Calculated properties

Measurements on NiFe (alloy, Fm-3m) find a saturation moment per atom of 1.64 μB (magnetic induction). When NiFe in C2/m is calculated with LAK, the net spin moment is 1.81 μ_B/atom.
We ran hybrid DFT (HSE06) on AgCrO2 in C2/m and found that its net spin moment is 0.00 μ_B/atom.
When Cr3SnO8 in C2/m is calculated with HSE03, the net spin moment is 0.50 μ_B/atom.
When O3-NaCrO2 in R-3m (on the lattice of NaMoO2) is calculated with DFT (LDA), the net spin moment is 0.74 μ_B/atom.
We ran SCAN on WMn in Pm-3m (remark: not the ground state; doubtful) and found that its net spin moment is 0.58 μ_B/atom.
We ran vdW-DF2 on a nanosheet of MnBi2Te4 and found that its net spin moment is 0.71 μ_B/atom.
When a nanosheet of SbVSe4 is calculated with DFT (LDA), the net spin moment is 0.00 μ_B/atom.
When Fe3Si (D0_3, Fm-3m) is measured, the saturation moment per atom is 1.27 μB (6.5 K, bulk, prepared at 800 C). When Fe3Si in Pm-3m is calculated with DFT (LDA), the net spin moment is 1.28 μ_B/atom.
When Co6PtNi in P-6m2 is calculated with DFT (LDA), the net spin moment is 1.33 μ_B/atom.
We ran DFT (PBEsol) on BiMn2SbO6 in R3 (+1.5% biaxial strain in the (0001) plane) and found that its net spin moment is 0.80 μ_B/atom.
We ran r2SCAN+D3(BJ) on H12CuSnN2O6 in P-1 (+3% biaxial strain in the (100) plane, other dimensions held) and found that its net spin moment is 0.05 μ_B/atom.
We ran r2SCAN+rVV10 on orthorhombic perovskite LaCrO3 (spins alternating (001) planes) and found that its net spin moment is 0.00 μ_B/atom.
When MnCoSn4 in I422 is calculated with DFT (PBE) (remark: not the ground state), the net spin moment is 0.51 μ_B/atom.
We ran DFT (PBE) on a nanosheet of MnPO3 (remark: not the ground state) and found that its net spin moment is 1.00 μ_B/atom.
When Ba4AlFeNb2O12 in Amm2 (+1.5% uniaxial strain along [010]) is calculated with DFT (r2SCAN), the net spin moment is 0.25 μ_B/atom.
We ran DFT (r2SCAN) on Mn4Pb2O9F2 in C2/m and found that its net spin moment is 0.71 μ_B/atom.
When CrO2 (rutile, P42/mnm) is measured, the saturation moment per atom is 0.69 μB. When fluorite-type CrO2 in Fm-3m is calculated with WC, the net spin moment is 0.67 μ_B/atom.
When MnNiSbI in P3m1 (on the lattice of FeNiSbI) is calculated with DFT (LDA), the net spin moment is 0.77 μ_B/atom.
When TiVO4 in Pmc21 is calculated with DFT (PBEsol), the net spin moment is 0.16 μ_B/atom.
When BiRuAl2O6 in R3 (at 5 GPa) is calculated with WC, the net spin moment is 0.10 μ_B/atom.
When Pb2FeNbO6 in Pmm2 (on the lattice of Ba2FeNbO6) is calculated with DFT (r2SCAN), the net spin moment is 0.49 μ_B/atom.
We ran DFT (LDA) on Co2NiAg2CuAl6 in Pmm2 and found that its net spin moment is 0.02 μ_B/atom.
We ran DFT (LDA) on TaV2CN2 in P3m1 (on the lattice of TaNb2CN2) and found that its net spin moment is 0.00 μ_B/atom.
When MnFe7N2 in P4/mmm is calculated with DFT (r2SCAN), the net spin moment is 2.25 μ_B/atom.
When Cr3SiO8 in Pmmm is calculated with MS2, the net spin moment is 0.50 μ_B/atom.
We ran revPBE on MnTe2 in Pa-3 and found that its net spin moment is 1.08 μ_B/atom.
We ran hybrid DFT (HSE06) on a nanosheet of VSSe (+1% biaxial strain in its plane) and found that its net spin moment is 0.33 μ_B/atom.
When Fe6GaBi in P-6m2 (spins ferromagnetic) is calculated with DFT (r2SCAN), the net spin moment is 2.02 μ_B/atom.
We ran HSEsol on VReS2Te2 in P-6m2 and found that its net spin moment is 0.25 μ_B/atom.
We ran DFT (PBEsol) on EuSnN2 in P3m1 (+1.6% biaxial strain in the (0001) plane, other dimensions held) and found that its net spin moment is 1.65 μ_B/atom.
We ran DFT (PBE) on MoFeB2 in Pmc21 (+2% biaxial strain in the (100) plane) and found that its net spin moment is 0.37 μ_B/atom.
We ran DFT (r2SCAN) on SrNb2V2O11 in R-3m and found that its net spin moment is 0.00 μ_B/atom.